{"compound": "α-MnTe", "space_group": "P63/mmc", "system": "+0.5% uniaxial strain along [1-100]", "method": "PBEsol", "calculated band gap [eV]": 0.00, "measured": "unstrained MnTe (NiAs type, P63/mmc): band gap 1.3 eV"}
{"compound": "ZnCr₂O₂Se₂", "space_group": "Cm, #8", "system": "no spin", "method": "PBE0", "remark": "doubtful: the step to a band edge, which was taken from another method's bands, may not hold here", "calculated band gap [eV]": 1.08}
{"compound": "ordered Ta₀.₅Nb₀.₅Si", "space_group": "R-3m, #166", "method": "r2SCAN", "calculated band gap [eV]": 0.00}
{"compound": "WMo₂GeSi₅", "space_group": "Cm, #8", "system": "-2.4% uniaxial strain along [010]", "method": "WC", "calculated band gap [eV]": 0.00}
{"compound": "MgGa₂GeN₄", "space_group": "I-4, #82", "system": "-0.75% biaxial strain in the (001) plane", "method": "GLLB-SC", "calculated band gap [eV]": 3.50}
{"compound": "TiNbCo₄", "space_group": "F-43m, #216", "system": "-3% biaxial strain in the (110) plane", "method": "revPBE", "calculated band gap [eV]": 0.00}
{"compound": "Hg₂ZnTe₃", "space_group": "C2, #5", "system": "+1% uniaxial strain along [100]", "method": "HSE06", "calculated band gap [eV]": 1.26}
{"compound": "HfSiC₂", "space_group": "P6₃mc, #186", "system": "at 2.5 GPa", "method": "HSE06@PBE", "calculated band gap [eV]": 1.78}
{"compound": "ordered Mg₀.₅Cd₀.₅SnO₃", "space_group": "Pmn2₁, #31", "system": "+0.75% biaxial strain in the (001) plane", "method": "LDA", "calculated band gap [eV]": 1.32}
{"compound": "ordered LiTa₀.₅Nb₀.₅O₃", "space_group": "R3, #146", "system": "+0.8% uniaxial strain along [11-20]", "method": "HSE06@PBE", "calculated band gap [eV]": 5.43}
{"compound": "ordered Cs₀.₅Rb₀.₅MgBr₃", "space_group": "P-6m2, #187", "system": "on the lattice of CsRbMg2Cl6", "method": "LDA", "remark": "doubtful: the cell isn't fully relaxed", "calculated band gap [eV]": 4.16}
{"compound": "NiRuCl6", "space_group": "C2", "method": "PBE+D3(BJ)", "calculated band gap [eV]": 0.00}
{"compound": "Pb2BiTaO6", "space_group": "Pmm2", "method": "r2SCAN+rVV10", "calculated band gap [eV]": 1.56}
{"compound": "L10 AuCu", "space_group": "P4/mmm, #123", "method": "r2SCAN+rVV10", "calculated band gap [eV]": 0.00}
{"compound": "ordered Ge₀.₂Si₀.₈", "space_group": "Cm, #8", "method": "HSE06@PBE", "calculated band gap [eV]": 1.13, "measured": "Ge0.2Si0.8 (alloy, amorphous): optical gap 1.62 eV (film, hydrogenated (a-Si1-xGex:H), glow discharge)"}
{"compound": "ordered In₀.₇₅Ga₀.₂₅Se", "space_group": "P3m1, #156", "method": "GW (G₀W₀@PBE)", "calculated band gap [eV]": 0.99}
{"compound": "RuCo₂Si₆", "space_group": "P-3m1, #164", "system": "at 20 GPa", "method": "LAK", "calculated band gap [eV]": 0.00}
{"compound": "ordered Ga₀.₅Al₀.₅BN₂", "space_group": "P-6m2, #187", "system": "at 4 GPa", "method": "PBE0@PBE", "calculated band gap [eV]": 4.47}
{"compound": "W₅Ni", "space_group": "Cmmm, #65", "system": "at 7.5 GPa", "method": "RPBE", "calculated band gap [eV]": 0.00}
{"compound": "TiCO4", "space_group": "Cmmm", "system": "on the lattice of TiSiO4", "method": "PBE", "calculated band gap [eV]": 0.00}
{"compound": "ordered Rb₀.₅K₀.₅Au", "space_group": "Fm-3m, #225", "system": "at 1 GPa", "method": "optB88-vdW", "calculated band gap [eV]": 0.00}
{"compound": "wurtzite GaN", "space_group": "P6₃mc, #186", "system": "+1% uniaxial strain along [0001]", "method": "HSE06@PBE", "calculated band gap [eV]": 3.11, "measured": "unstrained GaN (2H, P63mc): band gap 3.4 eV"}
{"compound": "GeSi5N8", "space_group": "Pm", "system": "-2.4% biaxial strain in the (010) plane", "method": "HSE06@PBE", "calculated band gap [eV]": 5.30}
{"compound": "Y2Hf2O7", "space_group": "C2/m", "method": "HSE06@PBE", "calculated band gap [eV]": 5.96}
{"compound": "HfSi₅N₈", "space_group": "Pm, #6", "method": "PBEsol", "calculated band gap [eV]": 2.79}
{"compound": "Sr₃ZrHf₂O₉", "space_group": "P4/mmm, #123", "method": "PBE0@PBE", "calculated band gap [eV]": 6.16}
{"compound": "Ru₂Ga", "space_group": "P6₃/mmc, #194", "system": "on the lattice of Ni2Ga", "method": "LDA", "calculated band gap [eV]": 0.00}
{"compound": "orthorhombic ZnGeN₂", "space_group": "Pna2₁, #33", "system": "+3% biaxial strain in the (001) plane, other dimensions held", "method": "HSE06@PBE", "calculated band gap [eV]": 2.84, "measured": "unstrained ZnGeN2 (beta-NaFeO2-type orthorhombic, Pna21): band gap 3.4 eV (powder, UV-vis diffuse reflectance)"}
{"compound": "ordered W₀.₅Mo₀.₅S₂", "system": "ultrathin sheet", "method": "PBE", "remark": "doubtful: the gap is so narrow that the bands may be crossed or inverted", "calculated band gap [eV]": 0.03}
{"compound": "GeSi₅", "space_group": "P3m1, #156", "system": "+1% biaxial strain in the (0001) plane", "method": "PBE", "calculated band gap [eV]": 0.35}
{"compound": "ordered W₀.₂₅Mo₀.₇₅", "space_group": "P2/m, #10", "system": "-1.5% biaxial strain in the (001) plane", "method": "PBE", "calculated band gap [eV]": 0.00}
{"compound": "Zr₃SiO₈", "space_group": "Pmmm, #47", "system": "on the lattice of Zr3TiO8", "method": "PBEsol", "calculated band gap [eV]": 1.46}